Q: What does PBEsol give for the (11-20) face of MnSb2O6 [P-31m] (t_film = 10.4 Å)?
A: The largest spin moment on one atom is 4.271 μB.

Q: What does r2SCAN give for the (110) face of Ti2CO [I4_1/amd] (t_film = 9.0 Å)?
A: The work function is 3.04 eV.

Q: What does r2SCAN give for MgWRh2 [P4/mmm]?
A: The lattice constant a is 2.862 Å, the lattice constant c is 7.200 Å, the density is 11.65 g/cm³, the mean distance to the nearest neighbour is 2.697 Å and the shortest distance between two atoms is 2.686 Å.

Q: What does r2SCAN give for gallium on the silicon site (GaSi) (site 1 of 2) in Ge3Si2C [P3m1] (substitution level 1/18) (remark: doubtful: two programs disagree under PBEsol)?
A: The substitution energy is 0.13 eV.

Task: estimate the HSEsol result for the (010) face of Zr2Mo3Ge4 [P2_1/c] (t_film = 10.2 Å).
Answer: work function 3.75 eV

Q: What does HSE06 give for α-PbO2-type TiO2?
A: The lattice constant a is 4.534 Å, the lattice constant b is 5.492 Å, the lattice constant c is 4.883 Å, the density is 4.363 g/cm³, the mean distance to the nearest neighbour is 1.868 Å and the mean distance from Ti to its 6 nearest neighbours is 1.965 Å.
Experimentally, it has a = 4.531, b = 5.501, c = 4.906 Å (powder, on the paper's own axes) and a density of 4.37 g/cm³ (srilankite).

Q: What does r2SCAN+D3(BJ) give for TaPt2SSe5 [Cm]?
A: The mean spacing of the layers is 5.947 Å.

Q: What does PBEsol give for substitutional platinum (Pt_V) in body-centered cubic V (doped with 12.5% platinum)?
A: The density of states within about 0.4 eV of the Fermi level is 1.120 states/eV per atom.

Task: estimate the r2SCAN+SOC result for Ga4GeSb2Te [I-42m].
Answer: theoretical smallest direct gap 0.248 eV

Task: estimate the r2SCAN+D3(BJ)+SOC result for fluorine on the carbon site (FC) (next to 2 Hf and 4 Ta) in HfTa4C5 [I4/m] (substitution level 1/15).
Answer: substitution energy -1.40 eV

Task: estimate the PBEsol result for the (11-20) face of B5P2AsSb2 [R3m] (t_film = 5.2 Å).
Answer: work function 5.28 eV

Q: What does HISS+SOC give for Nb2WSi2 [P4/mbm]?
A: The theoretical band gap is 0.00 eV.

Task: estimate the HSE06+D3 result for a sheet of CdI2-type SiS2 [P-3m1] (1 layer).
Answer: theoretical smallest direct gap 2.992 eV

Task: estimate the PBEsol result for a neutral Si vacancy (site 2 of 7) in SnGe4Si7 [P3m1] (36-atom cell, from the pure elements) (remark: doubtful).
Answer: formation energy 0.68 eV

Q: What does r2SCAN+SOC give for Cl substituting for Se in Rh2AgSe4 [I41/amd] (1 in 16) (remark: doubtful: it includes the strain energy of another functional's geometry)?
A: The substitution energy is -0.44 eV.

Q: What does r2SCAN+D3(BJ) give for HfSn2S6 [C2/m]?
A: The onset of strong absorption (10 per μm) is 2.411 eV, the reflectance at 589 nm is 28.19 %, the refractive index at 589 nm is 3.248, the extinction coefficient at 589 nm is 0.217, the refractive index at 193 nm is 2.843 and the extinction coefficient at 193 nm is 2.240.

Task: estimate the PBEsol result for the (11-20) face of Mn2Fe2Co [R3m] (t_film = 3.6 Å) (remark: doubtful).
Answer: surface energy 2.97 J/m2

Task: estimate the r2SCAN result for a neutral iridium-site vacancy (VIr) (site 4 of 4) in ZrTa2Ir9 [P4/mmm] (calculated in a cell of 24 atoms).
Answer: density of states within about 0.4 eV of the Fermi level 0.568 states/eV per atom

Q: What does r2SCAN give for the (001) face of Pu [Fddd] (t_film = 10.5 Å)?
A: The density of states within about 0.2 eV of the Fermi level is 2.591 states/eV per atom.

Q: What does r2SCAN give for neutral lithium at an interstitial site (Li_i) in monteponite (CdO) (oxygen-rich, 32 atoms/cell)?
A: The formation energy is -0.13 eV.

Q: What does r2SCAN+SOC give for lithium on the platinum site (LiPt) in L11 PtCu (substitution level 1/16) (remark: doubtful: it includes the strain energy of another functional's geometry)?
A: The substitution energy is -0.11 eV.

Q: What does HSE06+D3(BJ) give for iodine on the tellurium site (ITe) (next to 1 As and 2 Sb) in SbAsTe3 [Pnma] (substitution level 1/24)?
A: The theoretical widest gap near the Fermi level is 0.309 eV and the theoretical gap between filled and empty levels is 0.000 eV.

Q: What does PET-MAD-S 1.6 (machine-learned potential) give for RhPdZnAl [P4mm] (remark: without LO-TO splitting)?
A: The highest zone-center phonon is 330 cm-1.

Task: estimate the LDA result for the (100) face of Rh8Sn [I4/mmm] (t_film = 8.1 Å).
Answer: density of states within about 0.2 eV of the Fermi level 1.793 states/eV per atom